Computed values

compound; symmetry; system; functional; remark; V/N [A^3/atom]; observed
triclinic BaB2SiTe6; P1; -; PBEsol; -; 27.9; -
monoclinic CaClI; C2/m; -3% uniaxial strain along [001]; SevenNet-l3i5+D3(BJ) (machine-learned potential); -; 33.2; -
monoclinic NaLiCdO2; C2/m; +1.5% biaxial strain in the (001) plane; r2SCAN; -; 13.1; -
Ru; -; +1% uniaxial strain along [1-100]; PBEsol; -; 13.4; unstrained Ru (P63/mmc): volume = 13.57 Å³/atom (diffraction)
MnCrAlB2; C2/m; -; PBEsol; -; 9.0; -
tetragonal PbCl4; I-42m; -; r²SCAN+D3(BJ); -; 30.8; PbCl4 (C2/c): volume = 30.40 Å³/atom (150 K, diffraction)
rhombohedral KAsF6; R-3; -; SevenNet-0 (machine-learned potential); -; 15.2; volume = 14.17 Å³/atom (291 K, diffraction)
orthorhombic Ta2WSi6; C222; -; WC; -; 14.1; -
SrIr2Si2; I4/mmm; -; LDA; -; 17.0; -
rhombohedral Lu6WS12; R-3; -; PBEsol; -; 21.3; -
cubic Lu6AlGaN2; Fm-3m; -; r2SCAN; -; 19.4; -
NO2; Im-3; at 3 GPa; PET-MAD-S 1.6+D3(BJ) (machine-learned potential); -; 11.0; NO2 (Im-3) at ambient pressure: volume = 12.94 Å³/atom (100 K, diffraction)
trigonal Ti2SnPtS8; P3m1; -; rVV10; -; 20.7; -
rhombohedral In3GaAs3Sb; R3m; -; PBEsol; -; 28.3; -
trigonal RbNaZn2Sb2; P-3m1; -; PBEsol+D3; doubtful: it relaxed to a cell whose proportions differ from the given one's by over 8%; 26.9; -
tetragonal In2Ga2AlSb5; I-4m2; -; PET-OMAD-S (machine-learned potential); -; 31.0; -
orthorhombic K2PdClBr3; Amm2; -; HSE06; -; 34.0; -
ZrO2; R-3m; -; r²SCAN+D3(BJ); -; 12.6; ZrO2 (P21/c): volume = 11.70 Å³/atom (diffraction)
tetragonal LaLuScCd3; I4/mmm; -; HISS; -; 25.7; -
β-GaN; -; +1% biaxial strain in the (110) plane; LAK; -; 12.0; unstrained GaN (P63mc): volume = 11.52 Å³/atom (diffraction)
monoclinic MgZnHfTiN4; P2/m; -; HSE06; -; 10.5; -
CuInSiTe3Se; P1; -; HSE06; -; 29.2; -
trigonal HfNbV2N4; P3m1; -; r2SCAN; -; 9.8; -
orthorhombic As2GeO5; Cmc21; -; MACE-MPA-0 (machine-learned potential); -; 16.3; -